[DFT-PBEsol] Y₂InN₃ (I4/mmm, #139) (remark: without LO-TO splitting): highest phonon wavenumber at q = 0 (without LO–TO splitting) = 561 cm-1
[CHGNet 0.3.0 (machine-learned potential)] TiRh (Pm-3m, #221), on the lattice of FeRh (remark: without LO-TO splitting): highest phonon wavenumber at q = 0 (without LO–TO splitting) = 118 cm-1
[PBE+D3(BJ)] trigonal Se, at 6 GPa (remark: without LO-TO splitting): highest phonon wavenumber at q = 0 (without LO–TO splitting) = 203 cm-1; vs observed: Se (trigonal, P3121) at ambient pressure: highest zone-centre phonon 237 cm⁻¹ (A1 mode, Raman scattering)
[DFT (LDA)] GaTe (P6₃/mmc, #194), on the lattice of GaSe (remark: without LO-TO splitting): highest phonon wavenumber at q = 0 (without LO–TO splitting) = 339 cm-1; vs observed: unstrained GaTe (monoclinic, C2/m): highest zone-centre phonon 283.8 cm⁻¹ (angle-resolved polarized Raman)
[Stillinger-Weber (force field)] ordered Cd₀.₈Hg₀.₂S (Imm2, #44), +1% biaxial strain in the (001) plane (remark: without LO-TO splitting): highest phonon wavenumber at q = 0 (without LO–TO splitting) = 377 cm-1
[DFT-PBEsol] rock-salt CsBr (Fm-3m), at 2 GPa (remark: without LO-TO splitting): highest phonon wavenumber at q = 0 (without LO–TO splitting) = 95 cm-1; vs observed: CsBr (Pm-3m) at ambient pressure: highest zone-centre phonon 76.39 cm⁻¹ (measured phonon dispersion)
[DFT-PBEsol] LaSO (Cmce), +1.5% uniaxial strain along [100] (remark: without LO-TO splitting): highest phonon wavenumber at q = 0 (without LO–TO splitting) = 502 cm-1; vs observed: unstrained LaSO (Cmce): highest zone-centre phonon 498 cm⁻¹ (powder, Raman)
[PET-OMat-S (machine-learned potential)] MnVO4 (Cmmm) (remark: without LO-TO splitting): highest phonon wavenumber at q = 0 (without LO–TO splitting) = 671 cm-1
[DFT-PBE] L21 Rh₂CuSn (remark: without LO-TO splitting): highest phonon wavenumber at q = 0 (without LO–TO splitting) = 200 cm-1
[MACE-MPA-0 (machine-learned potential)] ordered MgS₀.₅Se₀.₅ (P4/mmm, #123), -1.5% uniaxial strain along [110] (remark: without LO-TO splitting): highest phonon wavenumber at q = 0 (without LO–TO splitting) = 259 cm-1
[SevenNet-0+D3(BJ) (machine-learned potential)] KScHf₂O₆ (Amm2, #38) (remark: without LO-TO splitting): highest phonon wavenumber at q = 0 (without LO–TO splitting) = 802 cm-1
[DFT-PBE] Si₃N₄ (Fd-3m, #227), on the lattice of Ge3N4 (remark: without LO-TO splitting): highest phonon wavenumber at q = 0 (without LO–TO splitting) = 707 cm-1; vs observed: unstrained Si3N4 (beta, P63/m): highest zone-centre phonon 1045 cm⁻¹ (ceramic, 300 K, micro-Raman)
[PBE+D3(BJ)] LiAlH4 (I41/a) (remark: without LO-TO splitting): highest phonon wavenumber at q = 0 (without LO–TO splitting) = 1748 cm-1; vs observed: LiAlH4 (alpha, monoclinic, P21/c): highest zone-centre phonon 1829 cm⁻¹ (powder, 300 K, Raman spectroscopy)
[EAM (force field)] FeCo₂Pd (Pmmm, #47) (remark: without LO-TO splitting): highest phonon wavenumber at q = 0 (without LO–TO splitting) = 279 cm-1
[DFT-PBE] ZrO₂ (P4₂/nmc, #137), +3% biaxial strain in the (001) plane, other dimensions held (remark: without LO-TO splitting): highest phonon wavenumber at q = 0 (without LO–TO splitting) = 585 cm-1; vs observed: unstrained ZrO2 (tetragonal, P42/nmc): highest zone-centre phonon 648 cm⁻¹ (powder, Raman spectroscopy)
[GFN1-xTB (tight binding)] WMo₃S₅Se₃ (Pm, #6), +4.5% shear strain between [010] and [001] (remark: doubtful: it relaxed to a cell whose proportions differ from the given one's by over 8%; without LO-TO splitting): highest phonon wavenumber at q = 0 (without LO–TO splitting) = 404 cm-1
[PET-OMat-S (machine-learned potential)] NbNiCuAl (P4mm, #99) (remark: without LO-TO splitting): highest phonon wavenumber at q = 0 (without LO–TO splitting) = 306 cm-1
[PET-MAD-S 1.6 (machine-learned potential)] Ti2Al3C4 (P63/mmc) (remark: without LO-TO splitting): highest phonon wavenumber at q = 0 (without LO–TO splitting) = 902 cm-1
[MACE-MPA-0 (machine-learned potential)] MgCd3O4 (P3m1) (remark: without LO-TO splitting): highest phonon wavenumber at q = 0 (without LO–TO splitting) = 536 cm-1
[DFT (LDA)] Bi₂Sb₂S₃Te₃ (R3m, #160) (remark: without LO-TO splitting): highest phonon wavenumber at q = 0 (without LO–TO splitting) = 240 cm-1
[DFT-PBE] BNbC₂ (R3m, #160) (remark: without LO-TO splitting): highest phonon wavenumber at q = 0 (without LO–TO splitting) = 773 cm-1
[DFT-PBE] orthorhombic tridymite (SiO₂) (C222₁, #20) (remark: without LO-TO splitting): highest phonon wavenumber at q = 0 (without LO–TO splitting) = 1220 cm-1; vs observed: SiO2 (rutile (stishovite), P42/mnm): highest zone-centre phonon 967 cm⁻¹ (Raman scattering)
[PBE+D3(BJ)] MoSeTe (P6₃mc, #186) (remark: without LO-TO splitting): highest phonon wavenumber at q = 0 (without LO–TO splitting) = 322 cm-1
[MACE-MPA-0 (machine-learned potential)] Na₂ReMoO₆ (R-3, #148) (remark: without LO-TO splitting): highest phonon wavenumber at q = 0 (without LO–TO splitting) = 638 cm-1